DFT results

With DFT-PBEsol, we obtain for Li2YAg in F-43m an energy of formation of -0.05 eV per atom.

Calculations on La2FeRuAl6 in P4/mmm (superlattice, 1/1 stacking) with DFT-PBEsol yield a bulk modulus of 95 GPa.

With DFT (r2SCAN), we obtain for In4SbAs2P in Pm (superlattice, 2/2 stacking) a volume of 29.4 Å³ per atom.

With DFT (r2SCAN), we obtain for CaAg2 in P6/mmm a density of states within about 0.4 eV of the Fermi level of 0.382 states/eV per atom.

Calculations on Nb4Se3S3 in P-1 (superlattice, 2/2 stacking) with DFT (r2SCAN) (remark: doubtful: the cells may differ in a second way, such as a distortion that only some of them made, so their differences needn't come from the stated change) yield a density of states within about 0.4 eV of the Fermi level of 0.429 states/eV per atom.

Calculations on Sr2Au3Al4As in P-4m2 with hybrid DFT (HSE06) yield an energy of formation of -0.62 eV per atom.

With r2SCAN-L, we obtain for WIr2Pt2 in P4/n (superlattice, 2/2 stacking) a calculated band gap of 0.00 eV.

Calculations on LiNbFePb in F-43m with hybrid DFT (HSE06) yield a calculated band gap of 1.43 eV.

Calculations on CuIrAl4 in P4/mmm (superlattice, 1/1 stacking) with DFT (r2SCAN) yield an energy of formation of -0.50 eV per atom.

With DFT-PBEsol, we obtain for TiMo in Pmmm (superlattice, 1/1 stacking) a volume of 15.7 Å³ per atom.

With SOGGA, we obtain for hcp Cu in P63/mmc a volume of 11.2 Å³ per atom. In experiments on Cu (Fm-3m), the volume is 11.83 Å³/atom (diffraction).

Calculations on BaSrMg2O8 in C2 (superlattice, 2/2 stacking) with DFT-PBEsol yield a hole mass (harmonic mean over directions) of 2.302 m_e.

With DFT-PBEsol, we obtain for Sr2Pt4SnGeSi2 in P21/m (2 + 2 superlattice) an energy of formation of -0.87 eV per atom.

Calculations on Zr6CdIn in Pm-3 (superlattice, 1/1 stacking) with PET-OMAD-S (machine-learned potential) yield an energy of formation of -0.18 eV per atom.

With DFT-PBEsol, we obtain for HfScGa4 in Pmmm (superlattice, 1/1 stacking) a calculated band gap of 0.00 eV.

Calculations on TaMoCu3Ni3 in P-6m2 (1 + 1 superlattice) with DFT (r2SCAN) yield a volume of 12.4 Å³ per atom.

Calculations on AgInSe2 in R3m with MACE-MPA-0 (machine-learned potential) yield a volume of 29.2 Å³ per atom. Measurements on AgInSe2 (I-42d) find a volume of 27.00 Å³/atom (diffraction).

With BEEF-vdW, we obtain for Hf2Zr2C in P4mm (2 + 2 superlattice) a volume of 19.4 Å³ per atom.

With DFT-PBEsol, we obtain for Co4Fe in R-3m a volume of 10.6 Å³ per atom.

Calculations on CuNi in P-3m1 (4 + 4 superlattice) with DFT-PBEsol yield a calculated band gap of 0.00 eV.

Calculations on CoVS3 in P21/m with WC yield a density of states within about 0.4 eV of the Fermi level of 0.552 states/eV per atom.

With LAK, we obtain for magnesium sesquicarbide (Mg2C3) in C2/m a volume of 10.9 Å³ per atom.

With PBEsol+DMFT, we obtain for Ta2NiIrP2 in Pmn21 (2 + 2 superlattice) a largest lasting moment of a d shell in the paramagnet of 0.038 μB, a largest instantaneous moment of a d shell of 0.989 μB and a mass enhancement of the quasiparticles of 1.054.

Calculations on RbKBa2P2 in P-4m2 (superlattice, 1/1 stacking) with DD-RSH-CAM yield a calculated band gap of 1.94 eV.

With WC, we obtain for KTaO3 in Pm-3m a median energy of the optical transitions of 6.170 eV.

With PET-OMAD-S (machine-learned potential), we obtain for YPtSiGe in C2/m (superlattice, 2/2 stacking) an energy of formation of -0.95 eV per atom.

Calculations on CsKNbVN4 in F-43m (superlattice, 1/1 stacking) with DFT-PBEsol (remark: doubtful) yield a hole mass (harmonic mean over directions) of 0.365 m_e.

With DFT (LDA), we obtain for sodium germanate (Na2GeO3) in Cmc21 a volume of 13.3 Å³ per atom. When it is measured, the volume is 13.78 Å³/atom (diffraction).

Calculations on AgCuAuInBi2 in Pmm2 (superlattice, 1/1 stacking) with DFT-PBEsol yield a volume of 23.2 Å³ per atom.

Calculations on La2SeSF2 in P21/m (superlattice, 2/2 stacking) with hybrid DFT (HSE06) yield a calculated band gap of 2.10 eV.

With r2SCAN+rVV10, we obtain for MnFeIr4Co2 in Pmmm (superlattice, 2/2 stacking) (remark: not the ground state; doubtful) a density of states within about 0.4 eV of the Fermi level of 0.991 states/eV per atom, a spin polarisation near the Fermi level of 16.21 %, a largest spin moment on one atom of 3.267 μB and an orbital moment of the most magnetic element of 0.059 μB.

With AM05, we obtain for LaYPt4Ga4 in P4mm (superlattice, 1/1 stacking) a density of states within about 0.4 eV of the Fermi level of 0.578 states/eV per atom.